RbMgSbCl6 (space group P312) by AM05 => average volume per atom 32.4 Å³ per atom
La2ZrTaGe2 (space group Immm) by PET-OMat-S (machine-learned potential) => average volume per atom 24.7 Å³ per atom
AuSbO4 (space group C2/c) by DFT-LDA => average volume per atom 15.9 Å³ per atom
CaCd2ZnS4 (space group R3m), lattice parameters set to CaCd2ZnSe4 values by HSE06 hybrid DFT => average distance from each atom to its closest neighbor 2.598 Å, average nearest-neighbor distance at the 4-coordinate S site 2.662 Å
Ti2NiAl3 (space group R-3m) by r2SCAN meta-GGA => wavenumber of the lowest-lying optical phonon at the Brillouin zone centre (negative if imaginary) 124.6 cm^-1
Cr2MoVN4 (space group P3m1) by PBEsol+DMFT => largest paramagnetic-state d-shell local moment at long times 0.624 Bohr magnetons, max. d-shell μ_inst 1.994 Bohr magnetons, quasiparticle mass renormalisation 1.465
Fe6SnGe (space group P4/mmm) by DFT (PBEsol) => magnetic moment 1.58 μB/atom
RuRh (space group Pmma) by HSEsol => D(E) averaged from about 0.2 eV below to about 0.2 eV above EF 0.820 states/eV per atom, average band velocity magnitude at EF 5.205 10⁵ m/s
TiPt5 (space group Cmmm), lattice parameters set to TiRu5 values by DFT (PBEsol) => D(E) averaged from about 0.2 eV below to about 0.2 eV above EF 0.739 states/eV per atom
InGa6P7 (space group I-4m2) by r2SCAN meta-GGA (remark: without LO-TO splitting) => highest phonon wavenumber at q = 0 (without LO–TO splitting) 387 cm^-1
scandium disilicide (ScSi2) (space group I41/amd) by WC => average volume per atom 17.1 Å³ per atom [experiment: ScSi2 (P6/mmm): volume = 14.97 Å³/atom (diffraction)]
Cu2CdSiS2Te2 (space group C2), uniaxial [001] strain of -2% by DFT-LDA => strain-induced change in total energy 1.432 meV atom⁻¹, axial stress under uniaxial loading (tensile positive) -1.002 GPa